First-principles data

Task: estimate the PET-OMat-S (machine-learned potential) result for SiGe (space group Cm).
Answer: polycrystalline shear modulus in the Voigt-Reuss-Hill approximation 52.15 GPa and Young's modulus (Voigt–Reuss–Hill average) 125.9 GPa

Q: What does PBE+D3(BJ) give for cubic GaN?
A: The polycrystalline shear modulus in the Voigt-Reuss-Hill approximation is 97.64 GPa, the Young's modulus (Voigt–Reuss–Hill average) is 250.5 GPa, the elastic stiffness coefficient c$_{11}$ is 267.0 GPa, the elastic stiffness coefficient c$_{12}$ is 154.7 GPa, the elastic stiffness coefficient c$_{44}$ is 141.3 GPa and the Poisson's ratio (Hill) is 0.283.
As measured, it has a C11 of 285 GPa (4.7 K, picosecond acoustics). As measured, GaN (F-43m) has a Young's modulus of 293 GPa (film, Berkovich nanoindentation), a C12 of 149 GPa (film, 515 nm, 295 K, surface Brillouin scattering) and a C44 of 157.7 GPa (film, 515 nm, 295 K, surface Brillouin scattering). As measured, GaN (P63mc) has a shear modulus of 123 GPa (isotropic average of measured elastic constants) and a Poisson's ratio of 0.255 (isotropic average of measured elastic constants).